Computed values

We ran DFT (r2SCAN) on Mg3NiO4 (Pm-3m) (start: r²SCAN) and found that its band gap of the r2SCAN starting point for G0W0 is 2.85 eV.
In experiments on Rb2AgTaS4 (Fddd), the volume is 29.64 Å³/atom (diffraction). We ran r2SCAN+rVV10 on Rb2AgTaS4 (Fddd) and found that its atomic volume is 29.0 Å3/atom.
Experimentally, ZnGeAs2 (I-42d) has a volume of 22.40 Å³/atom (diffraction). We ran DFT-r2SCAN on chalcopyrite zinc germanium arsenide and found that its atomic volume is 22.5 Å3/atom.
We ran DFT-r2SCAN on the (001) surface of Nb2Te (P4/nmm) and found that its work function is 3.88 eV.